| formula | space group | system | theory | average volume per atom [Å³ per atom] | experiment |
|---|---|---|---|---|---|
| rhombohedral Zn5S3Se2 | No. 166 | - | PET-MAD-S 1.6 (machine-learned potential) | 17.2 | - |
| MgTiIr2 | Fm-3m | - | PBEsol | 14.4 | - |
| FeIr3 | P4/mmm | - | PET-OMat-S (machine-learned potential) | 13.9 | - |
| tetragonal Sc3S4 | No. 139 | (100) plane strained biaxially by +1.6% | vdW-DF2 | 21.7 | - |
| tetragonal MgBi2O6 | No. 136 | (001) plane strained biaxially by -0.5% | PBEsol | 12.7 | - |
| β-As2Te3 | R-3m | -1.5% uniaxial strain along [0001] | HSE06+D3(BJ) | 25.7 | unstrained As2Te3 (C2/m): volume = 28.45 Å³/atom (diffraction) |
| LaY3O6 | Cm | - | MACE-MPA-0+D3(BJ) (machine-learned potential) | 14.3 | - |
| rhombohedral ZnIn4P4S | No. 160 | - | HSE06 | 24.7 | - |
| hexagonal Li2CuAs | No. 194 | - | r2SCAN | 14.8 | - |
| Nb4InC2O | P-6m2 | - | r2SCAN | 13.7 | - |
| tetragonal PdNiSn4 | No. 123 | at a pressure of 4 GPa | HSE06 | 20.5 | - |
| R-Nb2O5 | No. 12 | uniaxially strained by -2% along [001] | PBEsol | 13.7 | unstrained Nb2O5 (C2/m): volume = 14.64 Å³/atom (diffraction) |
| anatase-type TaNO | - | (001) plane strained biaxially by -1.5% | PET-MAD-S 1.6+D3(BJ) (machine-learned potential) | 12.8 | unstrained TaNO (P21/c): volume = 10.76 Å³/atom (diffraction) |
| orthorhombic BaZnInGa2 | No. 44 | - | PBEsol | 23.0 | - |
| Sc8Zr2ZnHg | I4/mmm | +1% uniaxial strain along [110] | PBEsol | 22.1 | - |
| PbGe3Te8 | P422 | - | PET-MAD-S 1.6 (machine-learned potential) | 29.5 | - |